First-principles data

Compound, Symmetry, Theory, Result, measured
CdS, "P6_3/mmc, #194", DFT-PBEsol, transverse speed of sound in a polycrystal 1.636 km/s; elastic Debye temperature 203.0 K, "CdS (P63mc): transverse speed of sound 1.79 km/s; CdS (wurtzite, P63mc): Debye temperature 219 K (0 K)"
theta-TaN, -, DFT-PBE, volume 10.9 Å³ per atom, volume 10.78 Å³/atom (diffraction)